formula, space group, system, functional, remark, result, experiment
Ga4Pd4ZrSr, P4mm, -, r²SCAN, doubtful: it includes the strain energy of another functional's geometry, formation energy from the elements -0.7 eV per atom, -
ordered W0.5Mo0.5Se2, P-6m2, -, GGA-PBE, -, calculated direct band gap 1.266 eV, "W0.5Mo0.5Se2 (alloy, P63/mmc): smallest direct gap = 1.6 eV (80 K, reflectance)"
Cd5S4Se, Immm, -, PET-MAD-S 1.6 (machine-learned potential), -, formation energy from the elements -0.7 eV per atom, -
K2NaGaP2, Ibam, +1.5% uniaxial strain along [010], GGA-PBE, -, volume 26 Å^3/atom, unstrained K2NaGaP2 (Ibam): volume = 25.56 Å³/atom (diffraction)